Formula & Space group & Case & experiment & Theory & Remark & Result \\
\hline
GeSi$_3$C$_3$Sn & P3m1 & pressure: 1 GPa & - & WC & - & average DOS within approximately ±0.4 eV of the Fermi level 0.155 states/eV per atom \\
Al2Si2O7 & C2/c & - & - & PW91 & - & calculated band gap 5.17 eV \\
Ni$_5$Co$_3$Si$_3$Ge & Pm & shear strain of +3.38% between the [001] and [100] directions & - & DFT-PBE & - & calculated band gap 0.00 eV \\
La3FeAl2O9 & Cmmm & +3% biaxial strain in the (001) plane & - & DFT-PBEsol & - & longest center-to-vertex distance in the Fe coordination polyhedron 2.016 Å; strain along the (001) plane normal -1.034 % \\
MoTiN & Imma & - & - & DFT-PBEsol & - & cell volume per atom 11.8 Å^3/atom \\
scrutinyite-type SnO$_2$ & - & - & SnO2 (Pbcn): band gap 3.74 eV (film, optical transmission) & GLLB-SC & - & calculated band gap 3.42 eV \\
hcp Mg & P63/mmc & - & - & DFT (LDA) & - & ρ × λ parallel to the c axis 8.659 10⁻¹⁶ Ω m² \\
ordered PtGe$_{0.25}$Si$_{0.75}$ & Pmc2$_1$ & - & - & optB88-vdW & doubtful: it includes the strain energy of another functional's geometry & formation enthalpy -0.54 eV atom⁻¹ \\
Sb$_2$Sn$_2$O$_7$ & Fd-3m & - & - & DFT-PBEsol & - & directionally averaged hole effective mass (harmonic mean) 2.503 m_e; G$_{VRH}$ 74.17 GPa; Hill-averaged Young's modulus 194.0 GPa; second-order elastic constant C$_{11}$ 277.2 GPa; second-order elastic constant C$_{12}$ 113.7 GPa \\
Cd$_2$CaP$_2$ & P-3m1 & - & band gap 1.58 eV (powder, photoluminescence) & PBEsol0 & - & calculated direct gap E$_g$,dir 2.259 eV \\
ordered PdSn$_{0.5}$Si$_{0.5}$ & Pmn2$_1$ & - & - & PET-MAD-S 1.6 (machine-learned potential) & without LO-TO splitting & highest-frequency Γ mode without LO–TO splitting 345 cm⁻¹ \\
calcite-type GaBO$_3$ & - & ε$_{biax}$ = -1.2% in the (0001) plane & - & DFT-PBEsol & - & ΔE vs. the undeformed cell 4.220 meV/atom; half-trace of the in-plane stress tensor (compression negative) -6.227 GPa \\
ZrSiO$_4$ & P321 & - & ZrSiO4 (zircon, I41/amd): formation enthalpy -2033.4 kJ/mol (298 K) & SevenNet-0 (machine-learned potential) & - & formation enthalpy -2.93 eV atom⁻¹ \\
InPt$_2$Sb & P2$_1$/m & - & - & DFT-PBE & - & average DOS within approximately ±0.2 eV of the Fermi level 0.458 states/eV per atom \\
ordered Cd$_{0.8}$Zn$_{0.2}$Te & Imm2 & -4.5% (001) biaxial strain, out-of-plane dimension fixed & - & Stillinger-Weber (force field) & - & ΔE vs. the undeformed cell 44.70 meV/atom; half-trace of the in-plane stress tensor (compression negative) -5.240 GPa \\
m-HfO$_2$ & - & pressure: 5 GPa & - & DFT-PBEsol & - & electron band mass 1.21 m_e \\
PdRb$_2$C$_2$ & P-3m1 & - & - & DFT-PBEsol & - & bulk elastic modulus 35 GPa \\
NbCoO$_4$ & Cmmm & - & - & MS2 & - & average DOS within approximately ±0.2 eV of the Fermi level 0.087 states/eV per atom \\
RbClF2 & R-3m & - & - & DFT-PBEsol & doubtful & electron band mass 2.60 m_e \\
TaTiSi$_2$ & P-6m2 & - & - & MACE-MPA-0 (machine-learned potential) & - & formation enthalpy -0.34 eV atom⁻¹ \\
Li2PtPdZn4 & R-3m & -3% uniaxial strain along [11-20] & - & r²SCAN+rVV10 & - & average DOS within approximately ±0.2 eV of the Fermi level 0.284 states/eV per atom \\
Mn6GeSi & P4/mmm & - & - & DFT (LDA) & not the ground state; doubtful: it includes the strain energy of another functional's geometry & formation enthalpy -0.06 eV atom⁻¹ \\
ordered PbZr$_{0.5}$Hf$_{0.5}$O$_3$ & P4mm & - & - & DFT-PBEsol & - & electron band mass 0.32 m_e \\
ScInN2 & R-3m & - & - & DFT-PBE & - & cell volume per atom 12.3 Å^3/atom \\